DFT-r2SCAN run on CdMnTe3Zn [Imm2] finished: calculated density = 5.38 g/cm^3, energy above the lowest-energy combination of other phases = 10 meV per atom, E_coh = 2.66 eV/atom
PBEsol+DMFT at 600 K with a fixed double counting, paramagnetic run on Fe4P2Y [P4_2/mnm], double counting: fixed, kelvin: 600 finished: paramagnetic DMFT band gap = 0.0 eV, m*/m_band (DMFT) = 2.5, Sommerfeld coefficient γ per formula unit from DMFT = 74.6 mJ/(mol K²), largest PM-state long-lived site magnetic moment along one axis calculated with DMFT = 1.1 μB, maximum DMFT instantaneous local moment √⟨m_z²⟩ = 2.08 μB
RPBE run on K4NbO12Ta3 [R-3m], compare: mixture finished: RPBE equilibrium volume = 15.56 Å³ per atom, E_form (GGA-RPBE) = -2.438 eV/atom
DFT-r2SCAN run on C3Cs3N3Pd [P-62m] finished: enthalpy of formation = -0.39 eV/atom
DFT-PBE run on CeGaSb2 [C222_1] finished: mean atomic volume = 26.9 Å³ per atom
HSEsol run on BaCu2Se4Ti [Pbcm] finished: total magnetic moment per atom = 0.00 μB per atom
r²SCAN+U run on F5Mn2 [P-1] finished: calculated density = 3.65 g/cm^3, energy above the lowest-energy combination of other phases = -5 meV per atom; vs experiment: F5Mn2 (phase not stated): density = 3.93 g/cm³ (powder, X-ray density from the cell, X-ray diffraction)
DFT-r2SCAN run on TiNiSi-type LaPdSn finished: incompressibility = 81 GPa
r²SCAN+U+rVV10 run on CaMn2O4 [Cmcm] finished: mean atomic volume = 10.6 Å³ per atom; vs experiment: CaMn2O4 (Pbcm): volume = 10.64 Å³/atom (2 K, diffraction)
DFT-r2SCAN run on AgO4VZn [Pc] finished: calculated density = 4.52 g/cm^3, E_coh = 4.70 eV/atom
r²SCAN+rVV10 run on F8SnV [Cmmm] finished: G = 46 GPa, elastic modulus (E) = 110 GPa
DFT-r2SCAN run on Sc4In2TeO12 [P1] finished: enthalpy of formation = -2.78 eV/atom